Simulation summary

* Al1 Cd1 F6 Na1 (Pnma): r²SCAN electronic dielectric permittivity εel (r2SCAN meta-GGA) 2.06
* NaCl-type SrO: r²SCAN electronic dielectric permittivity εel (r2SCAN meta-GGA) 3.52 [observed: electronic permittivity 3.31 (square of refractive index)]
* thortveitite (Sc2Si2O7) (C2/m): r²SCAN electronic dielectric permittivity εel (r2SCAN meta-GGA) 3.33
* beta-quartz-type AlPO4: r²SCAN electronic dielectric permittivity εel (r2SCAN meta-GGA) 2.20 [observed: AlPO4 (P3221): electronic permittivity 2.35 (along c, optical value quoted from Weber's handbook)]
* SrCa2O3 (P-3m1): r²SCAN electronic dielectric permittivity εel (r2SCAN meta-GGA) 3.54
* Cu1 La1 O1 Se1 (P4/nmm): r²SCAN electronic dielectric permittivity εel (r2SCAN meta-GGA) 7.14